Computed values

We ran GGA-PBEsol on Hf2ZrTiO8 in I-4 (-2.4% biaxial strain in the (100) plane) (remark: doubtful) and found that its energy relative to the unstrained structure is 15.92 meV per atom.

When ordered YTa0.5Nb0.5O4 in C2 (-1.2% biaxial strain parallel to (010)) is calculated with GGA-PBEsol, the V/N is 11.9 A^3/atom.

We ran GGA-PBEsol on InN (+1% biaxial strain parallel to (0001)) and found that its lattice strain Δd/d0 of the (0001) planes is -0.806 %.

We ran GGA-PBE on ordered In0.5Ga0.5N in P3m1 (-1% biaxial strain parallel to (0001)) and found that its V/N is 13.7 A^3/atom.

We ran GLLB-SC on ordered Ba0.5Sr0.5ZrO3 in P4/mmm (+3.6% biaxial strain parallel to (001)) and found that its calculated band gap is 5.97 eV.

When Zr3Ta5C8 in R-3m (+1.6% uniaxial strain along [0001]) is calculated with MACE-MPA-0 (machine-learned potential), the energy relative to the unstrained structure is 4.592 meV per atom and the uniaxial stress (tension positive) is 7.779 GPa.

When Hf2CrN3 in P-3m1 is calculated with GGA-PBE (remark: doubtful), the c is 7.439 Å and the shortest Hf–X distance (X in the first shell) is 2.231 Å.

When delafossite CuInO2 in R-3m is calculated with r²SCAN, the V/N is 13.8 A^3/atom. When it is measured, the volume is 13.60 Å³/atom (diffraction).